Calculated properties

## Mg2In4AlZnSn4 in I222, -1.5% biaxial strain in the (010) plane
r2SCAN meta-GGA results
volume per atom: 24.3 A^3/atom

## S6Si5 in C2/m, no. 12, +0.8% strain applied along the [100] axis
PET-OMAD-S (machine-learned potential) results
volume per atom: 16.9 A^3/atom

## AlCoNiTa in F-43m, no. 216
DFT-LDA results
volume per atom: 12.5 A^3/atom

## GeSb2Se2Te2 in R-3m, no. 166
GGA-PBEsol results
volume per atom: 26.0 A^3/atom

## Ti3NiS6 in R-3, +0.8% biaxial strain in the (0001) plane
BEEF-vdW results
volume per atom: 17.4 A^3/atom
experimental value: unstrained Ti3NiS6 (R-3): volume 16.95 Å³/atom (diffraction)

## half-Heusler GeNiTi in F-43m, no. 216, +2.4% strain applied along the [111] axis
SevenNet-l3i5 (machine-learned potential) results
volume per atom: 14.9 A^3/atom

## monoclinic benzene (C6H6) in P21/c, no. 14, 4 GPa
HSE06+D3 results
volume per atom: 7.6 A^3/atom
experimental value: C6H6 (P21/c) at ambient pressure: volume 8.51 Å³/atom (296 K, diffraction)

## Al3NiTi2 in R-3m, no. 166
MACE-MPA-0 (machine-learned potential) results
volume per atom: 14.8 A^3/atom